Calculated properties

GW (G0W0 from r2SCAN) predicts that rhombohedral CsAsF<sub>6</sub> [R-3m, #166] has a computed band gap of 11.24 eV.
HSE06 hybrid DFT gives orthorhombic Fr<sub>2</sub>CuVS<sub>4</sub> [Fddd, #70] a computed least direct gap of 2.59 eV.
r2SCAN meta-GGA gives La2CdSe4 [I-42d] a net magnetic moment of 0.00 μB/atom.
r2SCAN+rVV10 predicts that BaPt2O3 [Cmmm] has a formation energy of -1.17 eV/atom.
r2SCAN meta-GGA gives trigonal GeB<sub>2</sub>O<sub>3</sub>F<sub>2</sub> [P31m, #157] a net magnetic moment of 0.00 μB/atom.
DFT (PBE) gives orthorhombic RuP<sub>4</sub> [C222<sub>1</sub>, #20] a formation energy of -0.45 eV/atom.
r2SCAN+rVV10 gives hexagonal Ni<sub>2</sub>TiS<sub>3</sub> [P6<sub>3</sub>/mmc, #194] a largest atomic moment of 1.02 μB, a magnetisation of 0.00 T and a size of the spin polarisation at Fermi level of 0.0 %.
G0W0 from HSE06 predicts that GaCrV2O6 [R3] (start: HSE06) has a band gap by G0W0 from HSE06 of 2.99 eV, a least direct gap within one spin by G0W0 from HSE06 of 3.01 eV, a splitting of the conduction edge between the spins by G0W0 from HSE06 of 0.79 eV and a splitting of the valence edge between the spins by G0W0 from HSE06 of 1.27 eV.
r2SCAN meta-GGA gives Tb2MgS4 [Cmc21] a volume of 21.8 Å³/atom.
HSE06 hybrid DFT predicts that CsHgCl3 [Pmm2] has a computed band gap of 3.49 eV.
Measurements on MnAs (P63/mmc) find a density of 6.18 g/cm³. r2SCAN meta-GGA predicts that α-MnAs [P63/mmc] has a density of 6.21 g/cm³, an energy above competing phases of -72 meV/atom, a cohesive energy of 3.50 eV/atom and a states at Fermi level of 0.40 per eV per atom.
r2SCAN0 gives monoclinic Na<sub>2</sub>CaBe<sub>2</sub>F<sub>8</sub> [C2/c, #15] a computed band gap of 11.02 eV.
In the lab, KNi2Se2 (I4/mmm) shows a superconducting temperature of 0.8 K (by heat capacity, on a powder). isotropic Eliashberg theory in PBEsol gives tetragonal KNi<sub>2</sub>Se<sub>2</sub> [I4/mmm, #139] a superconducting temperature by isotropic Eliashberg theory of 4.1 K.
r2SCAN+rVV10 gives Na2CN2 [Fdd2] a formation energy of -0.56 eV/atom.
r2SCAN+rVV10 predicts that hexagonal NiMn<sub>2</sub>P<sub>3</sub>O<sub>9</sub>F<sub>3</sub> [P6<sub>3</sub>mc, #186] has a largest atomic moment of 4.26 μB, a magnetisation of 0.00 T and a lead of parallel spins over the best other order of -14 meV per magnetic atom.
r2SCAN+D4 predicts that triclinic (P<sub>4</sub>N<sub>4</sub>Br<sub>8</sub>)(BrCl)<sub>2</sub> [P-1, #2] has a density of 3.18 g/cm³ and an energy above competing phases of 91 meV/atom.